DFT results

Crystal  Symmetry  System  Theory  Remark  Result  lab value
orthorhombic perovskite ZnGeO₃  -  -  TASK  -  strong-absorption edge at α = 10 × 10⁴ cm⁻¹ 5.149 eV; reflectance (589 nm) 9.975 %; real refractive index (589 nm) 1.923; Im(ñ) at 589 nm 0.000; real refractive index (193 nm) 2.148; Im(ñ) at 193 nm 0.280  -
PdNi₃PtZr  Cc, No. 9  -  PET-OMat-S (machine-learned potential)  -  polycrystalline transverse sound velocity 2.713 km s⁻¹; Debye temperature from elastic constants 375.8 K  -
Hg₂Eu  P6/mmm, No. 191  -  r²SCAN  -  net magnetic moment μ 2.34 μB/atom  -
Al₄NiCo₅Ta₂  I4/mmm, No. 139  -  PET-OMat-S (machine-learned potential)  -  elastic stiffness c44 112.5 GPa; Poisson's ratio (Voigt–Reuss–Hill average) 0.300; longitudinal sound velocity vl (polycrystalline) 5.701 km s⁻¹; polycrystalline transverse sound velocity 3.047 km s⁻¹; Debye temperature from elastic constants 436.5 K  -
alpha-As2Te3  C2/m  +2% uniaxial strain along [001]  rev-vdW-DF2  doubtful: the gap is so narrow that the bands may be inverted  orientationally averaged effective hole mass (harmonic average) 0.140 mₑ  unstrained As2Te3 (C2/m): hole mass = 0.5 m_e
NiCa₂O₃Br  P4/nmm, No. 129  -  HSE06+D3(BJ)  -  largest atomic spin magnetic moment 0.812 Bohr magnetons  -
C40 TiSi₂  -  under 1.5 GPa  CHGNet 0.3.0 (machine-learned potential)  -  volume per atom 14.0 Å³/atom  TiSi2 (Fddd) at ambient pressure: volume = 14.14 Å³/atom (diffraction)
Cu₂TlRbH₄  F4̄3m, No. 216  -  PET-OMat-S (machine-learned potential)  -  volume per atom 14.4 Å³/atom  -
NiFe₅Cr₂  I4/mmm, No. 139  -  PET-OMat-S (machine-learned potential)  -  VRH shear modulus G 90.83 GPa; modulus of elasticity (Hill average) 213.1 GPa; elastic stiffness c11 274.8 GPa; elastic stiffness c12 -21.86 GPa; elastic stiffness c13 75.19 GPa; elastic stiffness c33 171.2 GPa  -
Ta₂Na₂Se₃S  P3m1, No. 156  (0001) biaxial strain, ε = +2%  B1WC  -  theoretical band-gap energy 1.13 eV  -
cubic perovskite FeBaO₃  -  under uniaxial strain of +1.2% in the [111] direction  r²SCAN  -  cell parameter a 3.951 angstrom; mass density 6.495 g cm⁻³; average nearest-neighbor distance 2.136 angstrom; shortest Fe nearest-neighbour distance 1.975 angstrom; maximum distance from Fe to its first-shell neighbors 1.975 angstrom; mean transverse normal strain -0.232 %  unstrained FeBaO3 (cubic perovskite, Pm-3m): a = 3.97 Å (powder); unstrained FeBaO3 (perovskite type): density = 6.303 g/cm³ (X-ray cell volume)
IrRuNb₂O₈  Imm2, No. 44  -  LDA  -  DOS within ~0.4 eV of EF 0.351 states/eV per atom; spin polarization near the Fermi level -6.62 %; largest atomic spin magnetic moment 0.256 Bohr magnetons  -